Computed values

r2SCAN+rVV10, from the Fermi surface gives HfBeBi (space group P4/nmm) a mean intraband plasma frequency of 4.53 eV.

r²SCAN gives Zr$_{3}$Co$_{3}$Ga (space group Cmcm) a superconducting gap variation over the Fermi surface (r2SCAN) of 34 %, a ξ$_{clean}$ (r²SCAN) of 298 nm, a defect-free London length λ$_{L}$ of 71 nm, a twice the first moment of the Eliashberg function α²F(ω) in r2SCAN of 163 meV² and an Allen-Dynes logarithmic average frequency ω$_{ln}$ calculated with the r2SCAN functional of 15.8 meV.

r2SCANh predicts that Bi$_{4}$Ti$_{3}$O$_{12}$ (space group Pc) has an optical dielectric constant of 5.86, a lowest zone-centre optical mode frequency of 33 cm^-1 and a highest phonon frequency at Γ with the non-analytical term correction of 879 cm^-1.

HSE predicts that ZnSb2O6 (space group P42/mnm) has a net magnetic moment μ of 0.0 μB/atom.

r²SCAN gives Li2GeO3 (space group Cmc21) a mean atomic volume of 11 Å³ per atom. In the lab, it shows a volume of 10.66 Å³/atom (diffraction).

r²SCAN predicts that Ba3Co(CN)3 (space group P63/m) has a mass density of 4.43 g/cc, a ΔE vs. competing phases of -135 meV atom⁻¹ and an atomisation energy per atom of 5.54 eV/atom.

r²SCAN gives FeSn$_{2}$ (space group I4/mcm) a ρλ figure of merit of 37.5 10⁻¹⁶ Ω m², a ρλ along the best axis of 35.7 10⁻¹⁶ Ω m², a resistivity–mean free path product along the least favorable axis of 41.5 10⁻¹⁶ Ω m² and a current spin polarization P (majority minus minority) of 0.00 %.

a fit to the RPA's screening (on r2SCAN's bands) predicts that cubic perovskite SrSiO$_{3}$ has an inverse screening length of 1.56 Å⁻¹.